[PBE0@PBE] 2H-lead(II) iodide, ultrathin sheet, 3 layers: ionization potential (IP) = 7.10 eV
[GGA-PBE] CuInSSe in P3m1, (11-20) face, 4.0 Å film: ionization potential (IP) = 5.05 eV
[GGA-PBE] α-SnS in Pnma, (010) surface, 10.1 Å film: ionization potential (IP) = 5.11 eV [experiment: SnS (Pnma): ionisation energy = 4.71 eV (single crystal, 300 K, XPS)]
[HSE06@PBE] wurtzite indium(III) phosphide in P63mc, (10-10) face, 10.9 Å film: ionization potential (IP) = 5.55 eV [experiment: InP (phase not stated): ionisation energy = 5.69 eV (photothreshold)]
[PBE+D3(BJ)] SnZnSe2 in R3m, ultrathin sheet, 1 layer (remark: doubtful): ionization potential (IP) = 6.15 eV
[PBE0@PBE] zirconium dioxide (ZrO2) in P42/nmc, (100) face, 5.4 Å film: ionization potential (IP) = 6.52 eV
[WC] anti-Ruddlesden–Popper Ca4As2O in I4/mmm, (100) face, 9.0 Å film: ionization potential (IP) = 2.61 eV
[optB86b-vdW] WMoS2Se2 in Cm, sheet, 3 layers (remark: doubtful): ionization potential (IP) = 4.09 eV
[PBE0+D3(BJ)] indium(III) oxide (In2O3) in C2/m, (100) face, 12.9 Å film: ionization potential (IP) = 7.87 eV [experiment: In2O3 (Ia-3): ionisation energy = 8.15 eV]
[r2SCAN+rVV10] ordered W0.5Mo0.5O3 in Pmn21, ultrathin sheet, 1 layer (remark: doubtful): ionization potential (IP) = 8.55 eV
[GGA-PBE] wurtzite CdTe in P63mc, (10-10) surface, 12.1 Å film: ionization potential (IP) = 5.31 eV [experiment: CdTe (F-43m): ionisation energy = 5.7 eV]
[HSE] delafossite LaCuO2 in R-3m, (11-20) surface, 5.7 Å film: ionization potential (IP) = 4.33 eV
[PBE+D3] ordered In0.5Ga0.5S in P-3m1, ultrathin sheet, 3 layers (remark: doubtful): ionization potential (IP) = 6.12 eV
[GGA-PBEsol] Cr2BrCl5, sheet (remark: doubtful): ionization potential (IP) = 6.29 eV
[GGA-PBE] fluorite cadmium(II) fluoride in Fm-3m, (111) face, 6.3 Å film: ionization potential (IP) = 8.27 eV [experiment: CdF2 (Fm-3m): ionisation energy = 11.7 eV (photoemission threshold, Ar-sputtered and annealed surface, UPS)]
[HSE06@PBE] 4H-zinc(II) selenide in P63mc, (10-10) face, 6.9 Å film: ionization potential (IP) = 6.32 eV [experiment: ZnSe (F-43m): ionisation energy = 6.76 eV]
[PBE+D3(BJ)] CdBiO2Cl in P21/m, sheet, 2 layers: ionization potential (IP) = 7.07 eV
[LDA] ordered In0.25Ga0.75Sb in R3m, (11-20) face, 6.7 Å film: ionization potential (IP) = 4.73 eV
[GGA-PBEsol] ordered InTe0.5Se0.5, ultrathin sheet (remark: doubtful): ionization potential (IP) = 5.71 eV
[GGA-PBEsol] anatase-type SnO2 in I41/amd, (110) surface, 5.7 Å film: ionization potential (IP) = 7.24 eV [experiment: SnO2 (P42/mnm): ionisation energy = 8.6 eV]
[RPBE] PbCdTe2 in R-3m, (11-20) surface, 11.2 Å film: ionization potential (IP) = 4.36 eV
[r2SCAN+D3(BJ)] 3R-WS2 in R3m, sheet, 3 layers (remark: doubtful): ionization potential (IP) = 5.37 eV [experiment: WS2 (R3m): ionisation energy = 5.74 eV (film, 1 layer)]
[GGA-PBE] CuPt-ordered Ga0.5Al0.5As, (11-20) face, 6.1 Å film: ionization potential (IP) = 5.20 eV
[GGA-PBEsol] In3Al2GaN6 in Cm, (010) face, 5.0 Å film: ionization potential (IP) = 5.08 eV
[HSE06@PBE] NaLaTe2 in R-3m, (10-10) surface, 5.3 Å film: ionization potential (IP) = 4.92 eV
[GGA-PBE] wurtzite magnesia in P63mc, (10-10) face, 11.4 Å film: ionization potential (IP) = 5.20 eV [experiment: MgO (Fm-3m): ionisation energy = 9.1 eV (UPS)]
[PBE0@PBE] InAs, (110) film, about 11 Å thick, with Sb for the outermost As: ionization potential (IP) = 5.13 eV
[PBEsol0] bismuth(III) telluride (Bi2Te3) in R-3m, ultrathin sheet, 3 layers: ionization potential (IP) = 5.50 eV [experiment: Bi2Te3 (R-3m): ionisation energy = 5.3 eV (photoemission threshold)]
[GGA-PBE] yttrium niobate (YNbO4) in P21, (001) face, 15.8 Å film: ionization potential (IP) = 3.53 eV
[LDA] β-GaS in P63/mmc, sheet, 1 layer: ionization potential (IP) = 6.48 eV [experiment: GaS (P63/mmc): ionisation energy = 6.5 eV (ultraviolet photoemission in ultrahigh vacuum)]
[GGA-PBEsol] magnesium sulphide (MgS), (001) surface slab, about 10 Å thick, with Zn for the outermost Mg: ionization potential (IP) = 5.72 eV
[HSE06@PBE] ordered In0.25Ga0.25Al0.5N in P3m1, (11-20) face, 4.9 Å film: ionization potential (IP) = 6.10 eV